Compound & Symmetry & System & Theory & Remark & Cell volume per atom [Å^3/atom] & measured \\
\hline
NaN$_{3}$ & R$\bar{3}$m & +3% [11$\bar{2}$0] uniaxial strain & DFT (r2SCAN) & doubtful: the cells may differ in a second way, such as a distortion that only some of them made, so their differences needn't come from the stated change & 13.9 & - \\
Al$_{2}$InP$_{2}$As & P3m1 & - & DFT (PBEsol) & - & 22.8 & - \\
AlB2-type LuB2 & P6/mmm & - & DFT (PBEsol) & - & 10.9 & volume 11.26 Å³/atom (diffraction) \\
rock-salt NaCl & Fm-3m & - & DFT (PBEsol) & - & 22.1 & volume 22.19 Å³/atom (diffraction) \\
γ-MoC & P-6m2 & - & PET-OMat-S (machine-learned potential) & - & 10.4 & - \\
AuPt & R$\bar{3}$m & - & MACE-MPA-0 (machine-learned potential) & - & 16.7 & - \\
Ta$_{2}$ZrC$_{3}$ & Immm & - & PET-OMAD-S (machine-learned potential) & - & 11.4 & - \\
CsCl-type RuSc & - & (001) biaxial strain, ε = -1% & PET-MAD-S 1.6 (machine-learned potential) & - & 16.1 & unstrained RuSc (Pm-3m): volume 16.43 Å³/atom (diffraction) \\
α-Ta2C & P-3m1 & -2.4% biaxial strain in the (0001) plane & RPBE & - & 13.7 & unstrained Ta2C (P-3m1): volume 13.77 Å³/atom (293 K, diffraction) \\
ZnTe & - & - & DFT (PBEsol) & - & 27.9 & volume 28.22 Å³/atom (diffraction) \\
LiKSe & P4/nmm & (110) biaxial strain, ε = +1.5% & PET-MAD-S 1.6 (machine-learned potential) & - & 25.0 & unstrained LiKSe (P4/nmm): volume 24.62 Å³/atom (diffraction) \\
WTiN$_{2}$ & P$\bar{6}$m2 & - & DFT (PBEsol) & - & 9.8 & - \\